Simulation summary

Task: estimate the TASK result for Hf₃Si₃N₈ (C2, monoclinic).
Answer: reciprocal of the direction-averaged inverse hole effective mass 2.894 m0

Task: estimate the r²SCAN result for RuCu₄Ni (Amm2, orthorhombic) (remark: doubtful: it includes the strain energy of another functional's geometry).
Answer: ΔEf 0.15 eV/atom

Q: What does MS1 give for Na2ZrSeO6 (R-3) (-1% biaxial strain in the (0001) plane)?
A: The computed Eg^dir is 2.355 eV.

Q: What does GGA-PBEsol give for calcite-type iron borate (-1% uniaxial strain along [0001])?
A: The cell volume per atom is 8.7 Å³ per atom.
As measured, unstrained FeBO3 (R-3c) has a volume of 8.95 Å³/atom (diffraction).

Q: What does MACE-MPA-0 (machine-learned potential) give for Nb₃Pd₄ (I4/mmm, tetragonal)?
A: The ΔEf is -0.31 eV/atom.

Q: What does rSCAN give for InGa₂Al₃P₆ (P3m1, trigonal)?
A: The computed bandgap is 1.56 eV.

Q: What does r²SCAN give for ZnTi₂Te₄ (C2/m, monoclinic)?
A: The Debye temperature ΘD from the average sound velocity is 222.4 K.

Task: estimate the GGA-PBEsol result for Cd₃Dy (Fm3̄m, cubic) (remark: not the ground state).
Answer: largest atomic spin magnetic moment 4.560 μB

Q: What does GGA-PBEsol give for Ga₂AlBP₃Sb (P3m1, trigonal) (+1.5% biaxial strain in the (0001) plane, other dimensions held)?
A: The density of states within about 0.2 eV of the Fermi energy is 0.133 states/eV per atom, the elastic strain energy is 4.492 meV per atom and the mean in-plane normal stress in the tension-positive convention is 2.435 GPa.

Q: What does SCAN give for Ag2B2S3Se (P1) (P1 order with 42% unlike pairs) (remark: doubtful: it includes the strain energy of another functional's geometry)?
A: The ΔEf is -0.28 eV/atom.

Q: What does r²SCAN give for Hf₃Pt (Pm3̄n, cubic)?
A: The Poisson's ratio (Hill) is 0.393, the polycrystalline longitudinal sound velocity is 3.578 km s⁻¹, the vt (polycrystal) is 1.501 km s⁻¹ and the Debye temperature ΘD from the average sound velocity is 187.9 K.

Task: estimate the WC+SOC result for Au₂In₂Sn (P3̄m1, trigonal).
Answer: computed bandgap 0.00 eV

Task: estimate the SevenNet-0 (machine-learned potential) result for Zn₄Hg₃Se₃Te₄ (R3m, rhombohedral) (-2% biaxial strain in the (0001) plane).
Answer: cell volume per atom 29.1 Å³ per atom

Q: What does optB88-vdW give for C₆H₅ClN₂ (P1̄, triclinic) (remark: doubtful)?
A: The effective mass of electrons is 7.53 m0.

Q: What does LAK give for Ni₄AuAl₃ (P4/mmm, tetragonal)?
A: The computed bandgap is 0.00 eV.

Task: estimate the PET-OMAD-S+D3(BJ) (machine-learned potential) result for Ba₄SbTe₂Br (I4/mmm, tetragonal).
Answer: cell volume per atom 39.5 Å³ per atom

Task: estimate the HSE result for Al₃SiCP₂N (Pm, monoclinic) (on the lattice of Ga3SiCP2N).
Answer: computed bandgap 1.32 eV

Task: estimate the MACE-MPA-0 (machine-learned potential) result for W₆SnPb (Pm3̄, cubic).
Answer: bulk modulus K 290 GPa

Task: estimate the SevenNet-l3i5 (machine-learned potential) result for SrNiSi₂ (Cmcm, orthorhombic).
Answer: lowest zone-centre optic mode frequency (negative when imaginary) 41.49 1/cm

Q: What does r2SCAN+SOC give for LiLu₂NbO₆ (P2₁/c, monoclinic) (+1.6% biaxial strain in the (010) plane, other dimensions held)?
A: The effective mass of electrons is 1.45 m0.

Task: estimate the r2SCAN+SOC result for K2Cu (P6/mmm).
Answer: computed bandgap 0.00 eV

Q: What does TASK give for Sr3Ge2O7 (I4/mmm)?
A: The reciprocal of the direction-averaged inverse hole effective mass is 1.500 m0.

Q: What does GGA-PBEsol give for Th4N2Bi2SO (C222) (+1.5% biaxial strain in the (100) plane)?
A: The elastic strain energy is 4.980 meV per atom and the mean in-plane normal stress in the tension-positive convention is 2.388 GPa.

Task: estimate the r²SCAN result for Sr₂Ti₂Sb₂OF₂ (I4/mmm, tetragonal).
Answer: cell volume per atom 19.7 Å³ per atom

Task: estimate the GFN1-xTB (tight binding) result for Ga₃AlAs₃Sb (R3m, rhombohedral).
Answer: cell volume per atom 24.6 Å³ per atom

Task: estimate the PBEsol+D3 result for SnZn₃S₂Se₂ (Cmm2, orthorhombic) (remark: doubtful: the gap is so narrow that the bands may be inverted).
Answer: effective mass of electrons 0.26 m0

Task: estimate the HSE result for Ca₂IrZnC (P4/mmm, tetragonal) (remark: doubtful: it includes the strain energy of another functional's geometry).
Answer: ΔEf -0.28 eV/atom

Task: estimate the mBJ result for Rb2CaMgAs2 (P-4m2).
Answer: effective mass of electrons 0.25 m0

Task: estimate the HSE result for BaZrO3 (I4/mcm).
Answer: computed Eg^dir 4.733 eV, single-crystal elastic constant C11 279.9 GPa, single-crystal elastic constant C12 94.95 GPa, single-crystal elastic constant C13 92.99 GPa and single-crystal elastic constant C33 321.8 GPa
Measurements on BaZrO3 (cubic perovskite, Pm-3m) find a smallest direct gap of 5.3 eV (Γ-Γ).

Task: estimate the HSE result for NaCaTiBiO₆ (F4̄3m, cubic).
Answer: computed Eg^dir 2.797 eV

Q: What does HSE give for a two-dimensional structure of GaB₃N₂P₂ (remark: doubtful)?
A: The ionization potential is 5.80 eV.

Task: estimate the SOGGA result for Zr₂Au₄Cd₃ (P3̄m1, trigonal).
Answer: density of states within about 0.2 eV of the Fermi energy 0.426 states/eV per atom